| Crystal | Space group | System | Theory | Remark | Result | observed |
|---|---|---|---|---|---|---|
| TiTa2Co9 | No. 123 | at a pressure of 10 GPa | WC | - | near-Fermi-level density of states (DOS, window half-width ≈ 0.4 eV) 1.052 states/eV per atom | - |
| α-SnO | No. 129 | initialized in the P4/nmm phase | DFT (r2SCAN) | doubtful: it includes the strain energy of another functional's geometry | E_form -1.4 eV atom⁻¹ | formation enthalpy = -68.4 kcal/mol (single crystal, 298 K) |
| Li2BC2 | No. 139 | - | PET-OMAD-S (machine-learned potential) | - | lowest Γ-point phonon frequency excluding acoustic modes (imaginary reported as negative) 280.8 cm^-1 | - |
| HfZn2Al | P4/mmm | on the lattice of HfZn2Ga | DFT (LDA) | - | near-Fermi-level density of states (DOS, window half-width ≈ 0.2 eV) 0.280 states/eV per atom; average band velocity magnitude at E_F 6.984 10⁵ m/s | - |
| AlCo2Ni | P21/m | - | vdW-DF | - | near-Fermi-level density of states (DOS, window half-width ≈ 0.2 eV) 0.881 states/eV per atom; DOS spin polarization near E_F -37.43 %; max. atomic spin moment m_s 1.280 μB | - |
| wurtzite SiC | - | hexagonal wurtzite as starting point | DFT-PBEsol | - | calculated minimum direct band gap 3.841 eV | SiC (3C, F-43m): smallest direct gap = 6.0 eV (298 K) |
| WTiAl10 | No. 149 | - | PET-OMat-S (machine-learned potential) | - | bulk modulus B_0 106 GPa | - |
| Li6S2HI | No. 5 | (001) plane strained biaxially by -1.5% | DFT-PBEsol | - | hole conductivity effective mass (directional harmonic mean) 1.126 m₀; elastic strain energy 1.398 meV atom⁻¹; mean biaxial stress (tension positive) -0.754 GPa | - |
| WSiC2 | No. 8 | (001) plane strained biaxially by -1.6% | DFT (r2SCAN) | - | cell volume per atom 11 Å³ per atom | - |
| KLaSn2O6 | No. 123 | - | DFT-PBEsol | without LO-TO splitting | top zone-centre optical mode 732 cm^-1 | - |
| zinc-blende GaP | - | (001) plane strained biaxially by -2% | PET-OMat-S (machine-learned potential) | without LO-TO splitting | top zone-centre optical mode 357 cm^-1 | unstrained GaP (zinc blende, F-43m): highest zone-centre phonon = 367 cm⁻¹ (Raman spectroscopy) |
| GeSi2C3 | No. 8 | - | PET-OMat-S (machine-learned potential) | - | cell volume per atom 13 Å³ per atom | - |
| MnFeP2Te6 | - | free-standing 2D crystal | DFT-PBEsol | doubtful | DOS spin polarization near E_F 36.00 % | - |
| Mg5ZnO6 | No. 12 | (001) plane strained biaxially by -1% | DFT-PBE | - | cell volume per atom 10 Å³ per atom | - |
| Sc2InN3 | No. 164 | - | r2SCAN+D3(BJ) | - | cell volume per atom 12 Å³ per atom | - |
| GaC2N | No. 17 | - | DFT-PBEsol | - | calculated E_gap 0.6 eV | - |